ordered Zn$_{0.5}$Hg$_{0.5}$PbO$_{3}$ (R3, rhombohedral); LDA; transverse acoustic velocity v$_{T}$ in polycrystalline form 2.159 km/s; Debye temperature Θ$_{D}$ from the average sound velocity 307.8 K
Ni5SnSb (P4/mmm); r2SCAN; room-temperature resistivity 16 uOhm cm
Y$_{4}$O (Pm$\bar{3}$m, cubic); PBEsol; volume per atom 23 Å³ per atom
ordered Rb$_{0.5}$K$_{0.5}$BrF (Cmcm, orthorhombic), (100) plane strained biaxially by +3%; PBEsol+D3(BJ); volume per atom 25 Å³ per atom
FrRbAg2Te2 (P-3m1), at 1.5 GPa; HISS (remark: without LO-TO splitting); highest phonon wavenumber at q = 0 (without LO–TO splitting) 144 cm-1
Hf$_{3}$Zn$_{2}$CdGa$_{6}$ (C2/m, monoclinic); PET-OMat-S (machine-learned potential); transverse acoustic velocity v$_{T}$ in polycrystalline form 2.245 km/s; Debye temperature Θ$_{D}$ from the average sound velocity 287.8 K
ordered Ba$_{0.375}$Sr$_{0.625}$Pb$_{2}$ (Pm, monoclinic); mBEEF (remark: doubtful: it includes the strain energy of another functional's geometry); formation energy per atom -0.5 eV atom⁻¹
B1 BaTe, (001) plane strained biaxially by -1.5%; r2SCAN; lowest optical phonon frequency at Γ (imaginary shown as negative) 88.50 cm-1; average κ$_{L}$ at 300 K 9.708 W m-1 K-1; basal-plane (⊥ c) lattice thermal conductivity at T = 300 K 10.54 W m-1 K-1; lattice thermal conductivity in the c direction at 300 K 8.034 W m-1 K-1; κ$_{l}$,avg (300 K, no isotope scattering) 10.04 W m-1 K-1
Sr$_{2}$CaPd$_{3}$Si$_{6}$ (C2/m, monoclinic), keeping the Sr$_{2}$CaNi$_{3}$Si$_{6}$ lattice; r2SCAN; mean density of states in a window of roughly ±0.4 eV centred on E$_{F}$ 0.260 states/eV per atom
CaO, (110) plane strained biaxially by -1%; PET-OMat-S+D3(BJ) (machine-learned potential); volume per atom 14 Å³ per atom; vs measured: unstrained CaO (Fm-3m): volume = 13.92 Å³/atom (298 K, diffraction)
Ca4Au2AsP (P2/m); LDA (remark: doubtful: it includes the strain energy of another functional's geometry); formation energy per atom -0.9 eV atom⁻¹
In$_{2}$PbBr$_{2}$I$_{2}$ (C2/m, monoclinic); r2SCAN; volume per atom 39 Å³ per atom
LuScTe (P4/nmm); optB88-vdW; volume per atom 24 Å³ per atom
TiSiO4 (C2221), on the lattice of SnSiO4; HSE06; theoretical band-gap energy 6.1 eV
ordered Hf$_{0.5}$Zr$_{0.5}$Mn$_{2}$ (F$\bar{4}$3m, cubic), uniaxial strain ε = -0.5% along [110]; PET-OMat-S (machine-learned potential); lowest optical phonon frequency at Γ (imaginary shown as negative) 132.7 cm-1
CaSiPAs (I2$_{1}$2$_{1}$2$_{1}$, orthorhombic); r2SCAN; theoretical band-gap energy 1.5 eV